formula  space group  case  functional  volume [A^3/atom]  experiment
B2 RhIn  -  (001) plane strained biaxially by -2%  r2SCAN+rVV10  16.4  unstrained RhIn (Pm-3m): volume = 16.32 Å³/atom (diffraction)
RbAuO2  Cmcm  -  PBEsol  21.5  volume = 20.89 Å³/atom (diffraction)
Ru2NiAl2  I4mm  -  AM05  12.7  -
Ga2BAlN3As  Pm  -  HSE06  11.8  -